{"formula": "AsInNSb", "sg": "P3m1", "xc": "DFT (LDA)", "bulk modulus [GPa]": 76}
{"formula": "CNi3Pb", "sg": "Pm-3m", "xc": "MACE-MPA-0 (machine-learned potential)", "bulk modulus [GPa]": 154}
{"formula": "CdSiTe4Zn", "sg": "Aem2", "xc": "PET-OMat-S (machine-learned potential)", "bulk modulus [GPa]": 25}
{"formula": "SSe2TeZn4", "sg": "Pm", "xc": "DFT-PBEsol", "bulk modulus [GPa]": 63}
{"formula": "C2SiZr", "sg": "P6_3mc", "xc": "PET-OMAD-S (machine-learned potential)", "bulk modulus [GPa]": 160}
{"formula": "As2Ga4PSb", "sg": "Pm", "xc": "DFT-PBE", "bulk modulus [GPa]": 54}
{"formula": "NaSbF4", "sg": "R-3m", "xc": "PET-MAD-S 1.6 (machine-learned potential)", "bulk modulus [GPa]": 56}
{"formula": "Pb6Se7Sn", "sg": "R-3", "xc": "SevenNet-0 (machine-learned potential)", "bulk modulus [GPa]": 42}
{"formula": "SbScSe2Te", "sg": "R3m", "xc": "r2SCAN+D3(BJ)", "bulk modulus [GPa]": 39}
{"formula": "AlCo", "sg": "Pm-3m", "case": "cell parameters taken from RhAl", "xc": "MACE-MPA-0 (machine-learned potential)", "bulk modulus [GPa]": 75, "measured": "unstrained AlCo (Pm-3m): bulk modulus = 162 GPa"}
{"formula": "GaPO4", "sg": "I-4", "xc": "DFT-PBEsol", "bulk modulus [GPa]": 25}
{"formula": "MoN4W3", "sg": "P3m1", "xc": "PET-OMat-S (machine-learned potential)", "bulk modulus [GPa]": 288}